DFT results

rhombohedral Cs4BeAs2 in R-3m (lattice fixed to that of Cs4BeP2) was studied in GGA-PBEsol, where its computed band gap equals 1.10 eV.
Within HSE, rhombohedral MgZn3O4 in R-3m is found to have a computed band gap of 3.36 eV. When MgZn3O4 (alloy, P63mc) is measured, the band gap is 3.83 eV (film, optical absorption).
rhombohedral Ca2AuN in R-3m (lattice fixed to that of Ba2AuN) was studied in GGA-PBEsol, where its computed band gap equals 0.49 eV.
Within Hartree-Fock, Al5C3N in P63mc (+2% biaxial strain in the (0001) plane) is found to have a computed band gap of 7.88 eV. When unstrained Al5C3N (alloy, P63/mmc) is measured, the band gap is 2.2 eV.
Within HSE, orthorhombic BaMoO4 in Cmcm is found to have a computed band gap of 5.52 eV. As measured, BaMoO4 (scheelite, I41/a) has an optical gap of 4.47 eV (powder, ball-milled 30 min at 850 rpm, crystallite size 27 nm, UV-Vis absorption).
Within DD-r²SCANH, orthorhombic SrIn2O4 in Pnma (+2.4% uniaxial deformation along [001]) is found to have a computed band gap of 4.45 eV. In experiments on unstrained SrIn2O4 (tunnel structure, Pnma), the band gap is 3.6 eV.
Within HSE, SnSi5P8 in Pm (remark: doubtful: the cells may differ in a second way, such as a distortion that only some of them made, so their differences needn't come from the stated change) is found to have a computed band gap of 0.62 eV.
rhombohedral MgAl4As4Se in R3m was studied in HSE, where its computed band gap equals 2.03 eV.